First-principles data

Experimentally, Ga0.25Al0.75N (alloy, P63mc) has a band gap of 5.2 eV (film, doped, 295 K, photoluminescence). Calculations on cubic ordered Ga$_{0.25}$Al$_{0.75}$N [P$\bar{4}$3m] (-3% biaxial strain in the (001) plane) with GW (G0W0@PBE) yield a calculated E$_{gap}$ of 4.6 eV.
With PBE0@PBE, we obtain for SnSi2O6 [C2] a calculated E$_{gap}$ of 5.8 eV.